First-principles data

We ran vdW-DF-cx on Cu2S4SnZn (space group I-4, tetragonal) and found that its volume is 20.1 Å³/atom. Experimentally, it has a volume of 20.02 Å³/atom (293 K, diffraction).